DFT results

## Na$_{4}$Fe$_{3}$ZnAs$_{4}$ (Pmm2), -0.5% [100] uniaxial strain
PET-OMat-S (machine-learned potential) results
atomic volume: 18.9 A^3/atom

## B$_{4}$SbAs$_{3}$ (P-43m)
DFT-HSE06 results
calculated lowest direct band-gap energy E$_{dir}$: 1.824 eV

## Y$_{2}$ScGaO$_{6}$ (R3)
MACE-MPA-0 (machine-learned potential) results
B$_{0}$: 155 GPa

## cassiterite (stannic oxide), biaxially strained by -1.5% in the (001) plane
PET-OMat-S (machine-learned potential) results
atomic volume: 12.4 A^3/atom
experimental value: unstrained SnO2 (P42/mnm): volume = 11.92 Å³/atom (diffraction)

## LuMn$_{4}$Al$_{8}$ (I4/mmm), at 4 gigapascals
TPSS results
DOS near E$_{F}$ (about ±0.4 eV): 0.592 states/eV per atom

## WCrSb$_{2}$Cl$_{2}$ (P-6m2)
SCAN results
calculated VBM–CBM gap: 0.00 eV

## Na$_{2}$SiBrI$_{5}$ (I4mm)
DFT-r2SCAN results
remark: doubtful
reciprocal of the direction-averaged inverse hole effective mass: 0.975 m_e

## BN (boron nitride) (Fmm2), +2.4% [100] uniaxial strain
rev-vdW-DF2 results
atomic volume: 9.1 A^3/atom
experimental value: unstrained BN (F-43m): volume = 5.91 Å³/atom (diffraction)